{"formula": "rhombohedral COTe", "sg": "#160", "case": "at 1 GPa", "xc": "rVV10", "theoretical minimum vertical band gap [eV]": 2.522}
{"formula": "AgAuB2S4", "sg": "I-4", "xc": "HSE06 hybrid DFT", "theoretical minimum vertical band gap [eV]": 2.989, "hole effective mass (harmonic mean over directions) [m_0]": 0.784}
{"formula": "triclinic SnC2N2Se2", "sg": "#2", "case": "at 2 GPa", "xc": "evGW0@r²SCAN", "theoretical minimum vertical band gap [eV]": 3.480}
{"formula": "C2N2Te", "sg": "Cmce", "xc": "r²SCAN+D3(BJ)", "theoretical minimum vertical band gap [eV]": 3.364}
{"formula": "triclinic C18H12N4", "sg": "#2", "xc": "rVV10", "theoretical minimum vertical band gap [eV]": 1.430}
{"formula": "hexagonal SrHOF", "sg": "#186", "xc": "DFT (PBEsol)", "theoretical minimum vertical band gap [eV]": 4.774}
{"formula": "hexagonal HgO", "case": "+1% uniaxial strain along [11-20]", "xc": "rev-vdW-DF2", "theoretical minimum vertical band gap [eV]": 1.210}
{"formula": "monoclinic TaLaMg2O6", "sg": "#12", "xc": "M06", "theoretical minimum vertical band gap [eV]": 5.449}
{"formula": "orthorhombic SrHSeBr", "sg": "#36", "case": "on the lattice of BaHSeBr", "xc": "HSE06 hybrid DFT", "theoretical minimum vertical band gap [eV]": 4.380}
{"formula": "rhombohedral Zn2CdMgO4", "sg": "#160", "case": "-2% uniaxial strain along [0001]", "xc": "r2SCAN meta-GGA", "theoretical minimum vertical band gap [eV]": 0.906}
{"formula": "orthorhombic Y4CaSrO8", "sg": "#38", "xc": "HSE06 hybrid DFT", "theoretical minimum vertical band gap [eV]": 4.783}
{"formula": "stannite-type ZnCu2GeS4", "case": "+3% uniaxial strain along [001]", "experiment": "unstrained ZnCu2GeS4 (stannite, I-42m): band gap 2.25 eV (300 K, direct)", "xc": "N12", "theoretical minimum vertical band gap [eV]": 0.839}
{"formula": "monoclinic GaIn2AlP3Sb", "sg": "#6", "case": "+1.6% biaxial strain in the (001) plane", "xc": "B3LYP", "theoretical minimum vertical band gap [eV]": 1.451}
{"formula": "RbTaF6", "sg": "R-3m", "xc": "HSE06 hybrid DFT", "theoretical minimum vertical band gap [eV]": 8.552, "optical transition energy (median) [eV]": 14.99}
{"formula": "rhombohedral InAlGa4N6", "sg": "#146", "xc": "HSE06 hybrid DFT", "theoretical minimum vertical band gap [eV]": 2.975, "hole effective mass (harmonic mean over directions) [m_0]": 0.500}
{"formula": "orthorhombic HfPbO3", "sg": "#46", "case": "+3% shear strain between [001] and [010]", "experiment": "unstrained HfPbO3 (perovskite, Pbam): band gap 3.4 eV (optical measurement)", "xc": "DFT-LDA", "theoretical minimum vertical band gap [eV]": 2.104}